Calculated properties

CrTiNbO6 [Pc], (10-1) surface plane
functional: r²SCAN+U+rVV10
surface energy: 1.50 J/m²

ordered In0.25Ga0.75N [Cm]
functional: HSE06
least vertical distance from the electrons' band to the next, near its edge, in HSE06, up to 5 eV: 2.60 eV

YScSe2 [R3m], neutral Sc vacancy
functional: r²SCAN+rVV10
change of the net moment by a vacancy: 1.3 μB

Zr10Al6O [P-31m]
functional: r2SCAN
elongation of the equilibrium shape: 1
flatness of the equilibrium shape: 1.07
share of the equilibrium shape on its main form of face: 17.3 %
mean surface energy of the equilibrium shape: 1.75 J/m²
formation energy of a 5 nm particle: -0.471 eV per atom
sphericity of the equilibrium shape: 0.98

BaSiTeO6 [P312]
functional: r2SCAN
bulk modulus: 117 GPa

rhombohedral Al4C3
functional: a search for surface states (r²SCAN)
calculated reach of empty surface states into the gap: 0.07 eV
calculated reach of filled surface states into the gap: 0.02 eV
calculated part of the gap that surface states fill: 0.09 eV

In2SnSe4 [Pnma]
functional: r²SCAN+rVV10
density: 6.26 g/cm³
energy above competing phases: 17 meV/atom
cohesive energy: 3.40 eV/atom

L12 ScPt3 [Pm-3m], (111) surface plane
functional: the study of adsorption in BEEF-vdW (on RPBE's structures)
spread of the adsorption energy of O over BEEF-vdW's ensemble: 0.19 eV
spread of the adsorption energy of CO over BEEF-vdW's ensemble: 0.29 eV
spread of the adsorption energy of O less that of CO over BEEF-vdW's ensemble: 0.39 eV

SrGaGe2 [P-3m1]
functional: r2SCAN
volume: 24.0 Å³ per atom

ZrReFe [Amm2]
functional: r²SCAN+rVV10
largest atomic moment: 2.66 μB
magnetisation: 0.00 T
size of the spin polarisation at Fermi level: 0.00 %
lead of parallel spins over the best other order: -38 meV per magnetic atom

HfMnIr2 [P4/mmm]
functional: r2SCAN
density: 16.45 g/cm³
energy above competing phases: -75 meV/atom
cohesive energy: 6.80 eV/atom
states at Fermi level: 0.29 per eV per atom

SrAl4O7 [C2/c], neutral O vacancy
functional: HSE06
change of the net moment by a vacancy: 0.00 μB

Sr2Cu3O5 [Cmmm], (101) surface
functional: r2SCAN
surface energy: 1.03 J/m²

VAl5 [P6322], (0001) surface plane, slab: large
functional: r2SCAN
adsorption energy of H by r2SCAN: -0.25 eV
adsorption energy of Cl by r2SCAN: -1.44 eV
adsorption energy of H less that of Cl by r2SCAN: 1.19 eV

WCoB [Pnma]
functional: r2SCAN
volume: 10.1 Å³ per atom
experimental value: volume = 10.20 Å³/atom (diffraction)

LiTlTe2 [I-42d]
functional: r²SCAN+rVV10
volume: 33.6 Å³ per atom